Computed values

WV$_{3}$Ta$_{4}$Si$_{16}$ in P222
functional: r2SCAN meta-GGA
volume: 14 Å³/atom

Y$_{8}$Si$_{5}$ in I4/mcm
functional: r2SCAN meta-GGA
volume: 24 Å³/atom

InIrRuHf in P6$_{3}$mc
functional: r2SCAN meta-GGA
volume: 18 Å³/atom

Ta$_{3}$S$_{2}$ in I4/mmm
functional: r2SCAN+D4
volume: 18 Å³/atom
experiment: Ta3S2 (Aem2): volume = 18.05 Å³/atom (diffraction)